Q: What does DFT-PBEsol give for Zr7Co6 (R-3m)?
A: The enthalpy of formation is -0.3 eV atom⁻¹.

Q: What does DFT-PBE give for Hf3VO8 (Amm2)?
A: The V/N is 11 A^3/atom.

As measured, unstrained Ba3MgNb2O9 (P-3m1) has a volume of 13.64 Å³/atom (diffraction).
Task: estimate the DFT-PBEsol result for 1:2 ordered perovskite barium magnesium niobate (uniaxial strain ε = -2.4% along [0001]).
Answer: V/N 13 A^3/atom

Q: What does DFT-PBE give for monoclinic Ga₂InYO₆ (Cm, No. 8) (uniaxial strain ε = -1.2% along [100])?
A: The longest center-to-vertex distance in the Ga coordination polyhedron is 2.181 Å and the avg. transverse strain εT is 0.339 %.